Computed values

Crystal & Symmetry & Functional & Result & measured \\
\hline
FeNiPt2 & P4/mmm & DFT (r2SCAN) & density of states within about 0.4 eV of the Fermi level 0.653 states/eV per atom; spin polarisation near the Fermi level -57.61 %; largest spin moment on one atom 3.413 μB & - \\
tetragonal strontium palladium phosphide (SrPd2P2) & I4/mmm, No. 139 & DFT (r2SCAN) & lattice constant a 4.249 Å; lattice constant c 9.778 Å; density 6.818 g/cm³; mean distance to the nearest neighbour 2.532 Å; shortest distance between two atoms 2.220 Å & a = 4.234 Å (powder X-ray diffraction) \\